* Zr4GeO10 (R-3m): rigid-ion Morse (force field) volume 10.6 Å³/atom
* SnSi7C8 (P3m1), -3% uniaxial strain along [0001]: GFN1-xTB (tight binding) volume 11.3 Å³/atom
* Fe5Co2Pd2Pt (Amm2): DFT (PBEsol) volume 12.5 Å³/atom
* GeAs2S2Te2 (R3m): DFT-LDA volume 22.5 Å³/atom
* VFe (Cmmm): DFT (PBEsol) volume 11.6 Å³/atom [lab value: VFe (Pm-3m): volume 12.32 Å³/atom (diffraction)]
* Ba2TiSnO6 (P4/mmm), ε_[100] = +1%, uniaxial: DFT (PBEsol) volume 13.5 Å³/atom
* fluorite-type GeO2: rigid-ion Morse (force field) volume 8.9 Å³/atom [lab value: GeO2 (P42/mnm): volume 9.23 Å³/atom (diffraction)]
* TaMoC2 (R-3m), +1.2% biaxial strain in the (10-10) plane: DFT (PBEsol) volume 10.7 Å³/atom
* Pb4Ge2Se4TeS (Amm2): DFT (PBEsol) volume 27.1 Å³/atom
* PbZrTe3 (R3m): DFT-LDA volume 30.4 Å³/atom
* NiAl4 (C2/m), at 10 GPa: DFT-LDA volume 13.1 Å³/atom
* trirutile-type Li2TiF6, -4.5% (001) biaxial strain: PET-MAD-S 1.6 (machine-learned potential) volume 9.9 Å³/atom [lab value: unstrained Li2TiF6 (P42/mnm): volume 10.64 Å³/atom (diffraction)]
* TiFePtNi (Pmmm): DFT-LDA volume 12.3 Å³/atom
* ordered Sn0.4Si0.6 (Cm): SevenNet-0 (machine-learned potential) volume 25.9 Å³/atom
* Pb2ZrSnO6 (P4/mmm), at 4 gigapascals: PET-OMAD-S (machine-learned potential) volume 13.5 Å³/atom
* In3GaAl2Sb6 (Cm), ε_[100] = +2.4%, uniaxial: DFT (PBEsol) volume 32.2 Å³/atom
* rhombohedral Sb, -3% (10-10) biaxial strain: DFT (PBE) volume 30.6 Å³/atom [lab value: unstrained Sb (R-3m): volume 30.14 Å³/atom (diffraction)]
* BiSb (F-43m): DFT (PBEsol) volume 43.1 Å³/atom
* NaSb (P4/mmm): revPBE volume 27.8 Å³/atom [lab value: NaSb (P21/c): volume 29.80 Å³/atom (diffraction)]
* ThCu2Sn2 (P4/nmm), +2% (001) biaxial strain: DFT (PBEsol) volume 20.5 Å³/atom
* AgNiCu2Al4 (Pmmm), +1.5% (001) biaxial strain: PET-OMat-S (machine-learned potential) volume 13.8 Å³/atom
* Ga2AlSb3 (Imm2): PET-MAD-S 1.6 (machine-learned potential) volume 29.1 Å³/atom
* Zn3As2 (Pn-3m): RPBE volume 21.4 Å³/atom [lab value: volume 19.61 Å³/atom (diffraction)]
* ordered Ba0.5Sr0.5Hf0.5Zr0.5O3 (F-43m): DFT (PBE) volume 14.7 Å³/atom